First-principles data

- GaTe (gallium(II) telluride) (R3m), 2D slab, 1-layer slab: PBE+D3(BJ) calculated energy gap 1.54 eV [experiment: GaTe (C2/m): band gap 1.67 eV (nanostructure, 4 layers, room-temperature photoluminescence peak)]
- In2TeSe (Pmn2_1), 2D slab, 2 layers thick: MACE-MPA-0+D3(BJ) (machine-learned potential) cleavage energy 0.30 J m⁻²
- CoPtPdNi (P4mm): PBEsol average volume per atom 12.8 Å3/atom
- Zn2PI (R3m), 2D slab, 2 layers thick: PBE+D3(BJ) (remark: doubtful) electron affinity (EA) 3.40 eV
- Na2AuAs (Cmcm), neutral Au vacancy, 32-atom cell, from the pure elements: AM05 (remark: doubtful: it includes the strain energy of another functional's geometry) formation energy E_f 1.35 eV
- WSiC2 (P63mc), neutral Si-on-C antisite (next to 3 Si and 1 W), 32-atom cell, from the pure elements: PBE formation energy E_f 2.44 eV
- CoSi (cobalt monosilicide), film, in (001) orientation,, approximately 9 Å thick: r2SCAN work function φ 4.58 eV
- CdZn4S5 (Cm), neutral Zn vacancy (site 4 of 4), 30-atom host supercell: rSCAN (remark: doubtful: the moment doesn't fit the electron count, so bands are partly filled on this k-mesh) total spin magnetic moment of the cell 1.629 μ_B, highest spin magnetic moment among all atomic sites 0.213 μ_B
- Sn3Ge2 (Cm): optB88-vdW calculated energy gap 0.00 eV
- Cd8SSeTe6 (Pmm2), neutral Cd vacancy (next to 2 Se and 2 Te), 32-atom host supercell: PBE mean outward NN displacement Δr around the defect -0.211 Å, largest atomic shift in the host crystal 0.304 Å
- KGdOSe (R3m), (11-20) face, d_slab = 3.8 Å: SevenNet-l3i5 (machine-learned potential) surface formation energy 0.32 J m⁻²
- InGaSb2 (P3m1), (11-20) face, d_slab = 6.7 Å: SevenNet-0 (machine-learned potential) surface formation energy 0.29 J m⁻²